First-principles data

compound	space group	case	lab value	theory	remark	result
LiC (lithium carbide)	Immm, No. 71	-	-	DFT (PBEsol)	-	mean electron effective mass 0.57 m_e
intermetallic Pt3Fe	Cmmm, No. 65	+3% isotropic strain within the (001) plane	unstrained Fe0.25Pt0.75 (alloy, Fm-3m): saturation moment per atom 0.94 μB (4.2 K, magnetization)	DFT (PBEsol)	-	net magnetic moment 1.0 μB/atom
gamma-P3N5	Imm2	-3.6% biaxial strain in the (001) plane, other dimensions held	-	DFT-LDA	-	mean electron effective mass 1.24 m_e
ordered Zr0.5Ti0.5O2	P-4m2, No. 115	8 GPa	Zr0.5Ti0.5O2 (alloy, Pbcn) at ambient pressure: band gap 3.65 eV (diffuse reflectance at room temperature)	PBE0	-	calculated band gap 4.6 eV
ordered Ge0.5Si0.5C	P-4m2, No. 115	-	-	MACE-MPA-0 (machine-learned potential)	-	volume 11 Å³/atom
intermetallic Ag2Cu3NiSn2	Pm, No. 6	-	-	DFT-LDA	-	lattice constant a 4.720 Å; lattice constant b 4.328 Å; lattice constant c 5.685 Å; density 10.05 g/cm³; mean distance to the nearest neighbour 2.616 Å; β of the conventional cell 90.22 °
Sr4MoCr3O12	P4/mmm	-	-	PBE+U	-	volume 12 Å³/atom
BaSnO3	Pm-3m	at 8 GPa	BaSnO3 (cubic perovskite, Pm-3m) at ambient pressure: smallest direct gap 3.1 eV (single crystal, optical transmission)	DFT (PBEsol)	doubtful	calculated smallest direct gap 1.797 eV
BaSrHf2Au4Bi4	R3m, No. 160	-	-	DFT (PBEsol)	-	volume 28 Å³/atom
Ba2TiSnO6	Amm2	+0.8% uniaxial strain along [100]	-	DFT (PBEsol)	-	energy relative to the unstrained cell 0.557 meV/atom; uniaxial stress, positive in tension 1.810 GPa
SbNb2PO10	Pm	-	-	r2SCAN meta-GGA	-	density 4.271 g/cm³; mean distance to the nearest neighbour 1.779 Å; lattice constant a 4.739 Å; lattice constant b 3.430 Å; lattice constant c 11.94 Å; β of the conventional cell 92.80 °
rock-salt ScN	Fm-3m, No. 225	-	a = 4.505 Å (NaCl type), density 4.21 g/cm³ (B1)	DFT (PBEsol)	-	lattice constant a 4.465 Å; density 4.400 g/cm³; mean distance to the nearest neighbour 2.233 Å; shortest distance from N to its first shell of neighbours 2.233 Å; longest distance from N to its first shell of neighbours 2.233 Å
Mn2SbPb	P-6m2	-	-	DFT (PBE)	-	density of states within about 0.2 eV of the Fermi level 0.525 states/eV per atom; mean Fermi velocity 5.026 10⁵ m/s; spin polarisation near the Fermi level -10.76 %; largest spin moment on one atom 3.385 μB
BaSr2Mn3O9 (barium strontium manganese oxide)	P63/mmc, No. 194	-	-	PBE+U	-	lattice constant a 5.558 Å; lattice constant c 13.74 Å
B2 ZnAg	-	-	C44 54.8 GPa (ultrasonic pulse-echo data of Matsuo 1980)	RPBE	-	elastic constant C44 48.11 GPa; Poisson's ratio (Hill average) 0.381
SnSi3O8	Cmmm	Cmmm order	-	rigid-ion Morse (force field)	-	volume 9 Å³/atom